Measurements on AgAlO2 (Pna21) find a band gap of 2.95 eV (powder). Calculations on AgAlO2 [P63/mmc] with G0W0 with spin-orbit coupling yield a calculated band gap of 2.93 eV.

With r2SCAN meta-GGA, we obtain for orthorhombic Ni$_{13}$Zn$_{3}$ [Amm2] a spin polarisation of the current, negative for the minority spin of 75 %, a lowest plasma frequency of any direction of 4.60 eV, a highest plasma frequency of any direction of 5.20 eV, a resistivity times mean free path of 10.0 10⁻¹⁶ Ω m², a resistivity times mean free path, along the best axis of 9.3 10⁻¹⁶ Ω m² and a resistivity times mean free path, along the worst axis of 10.5 10⁻¹⁶ Ω m².

With r2SCAN meta-GGA, we obtain for orthorhombic KAgIn [Cmcm] a formation energy of -0.12 eV per atom.

With r2SCAN meta-GGA, we obtain for orthorhombic SrSc$_{2}$O$_{4}$(001) [Pnma] an ionization potential of 5.40 eV.

With r²SCAN+rVV10, we obtain for RhGeTe4 [C2/m] an elongation of the equilibrium shape of 1.07, a flatness of the equilibrium shape of 2.17, a share of the equilibrium shape on its main form of face of 36 %, a mean surface energy of the equilibrium shape of 0.42 J/m², a formation energy of a 5 nm particle of -0.144 eV per atom and a sphericity of the equilibrium shape of 0.82.

Calculations on Ba3Ga3NbSi2O14 [P321] with HSE06 with spin-orbit coupling where it matters, at 300 K yield a density-of-states mass of the electrons in HSE06 of 1.87 mₑ.

With r²SCAN+U, we obtain for monoclinic NiTeO$_{4}$ [P2$_{1}$/c] an elongation of the equilibrium shape of 1.542, a flatness of the equilibrium shape of 1.04, a share of the equilibrium shape on its main form of face of 39 %, a mean surface energy of the equilibrium shape of 1.27 J/m², a formation energy of a 5 nm particle of -1.104 eV per atom and a sphericity of the equilibrium shape of 0.90.

Calculations on PtZn7Ge8As12P4 [P1] with r2SCAN meta-GGA yield a shear modulus of 33 GPa and a Young's modulus of 87 GPa.

Calculations on Cr on Ta's site in YTa3N6 [P21/m] with the study of a defect in HSE06 (with r²SCAN's lattice and size correction) yield a defect's acceptor level by HSE06, above the valence-band top of 0.25 eV and a defect's deepest level by HSE06, from the nearer band edge of 0.25 eV.

With r2SCAN meta-GGA, we obtain for tetragonal PdB$_{2}$O$_{4}$ [I-42d] a bulk modulus of 205 GPa.

With r2SCAN meta-GGA, we obtain for orthorhombic ScPtSi$_{2}$ [Pnma] a volume of 17.0 Å³ per atom.

Experimentally, YB6 (Pm-3m) has a work function of 2.2 eV (apparent (Richardson) work function, thermionic emission). With r2SCAN meta-GGA, we obtain for cubic YB$_{6}$(110) [Pm-3m] a work function of 3.83 eV.